Computed values

Compound	Symmetry	Theory	Remark	Result	measured
orthorhombic Cd2 Mg2 S3 Se1	Amm2, #38	LDA	-	mean atomic volume 24.2 Å³ per atom	-
cubic Lu4 O1	Pm-3m, #221	r2SCAN	doubtful	average DOS within approximately ±0.2 eV of the Fermi level 1.255 states/eV per atom	-
trigonal C1 N2 Ti3	P-3m1, #164	r2SCAN	-	ΔHf -1.67 eV per atom	-
cubic aluminium niobate (AlNbO4)	F-43m, #216	HSE06	-	mean atomic volume 23.4 Å³ per atom	-
vacancy-ordered double perovskite rubidium hexachlorostannate(IV)	-	TM	-	mean atomic volume 27.5 Å³ per atom	volume = 28.94 Å³/atom (diffraction)
rhombohedral Ca1 Lu2 O6 Sn1	R3, #146	DD-r2SCANH	-	calculated bandgap energy 6.34 eV	-
orthorhombic Co1 La2 Mn1 Si6	Amm2, #38	r2SCAN	-	mean atomic volume 17.1 Å³ per atom	-
triclinic As1 Ge1 Hg2 P3 Sn1	P1, #1	PBEsol	-	Hill shear modulus 31.56 GPa; Young's modulus E in the Hill approximation 81.78 GPa; highest phonon frequency at q = 0 for the cell used in the calculation 350.8 cm^-1; ΔE_mix vs. I-4 Hg2SnGeP4 and I-4 Hg2SnGeAs4 2.296 meV atom⁻¹; Voigt-Reuss-Hill Poisson ratio ν_VRH 0.296; vL (polycrystal) 4.090 km s⁻¹	-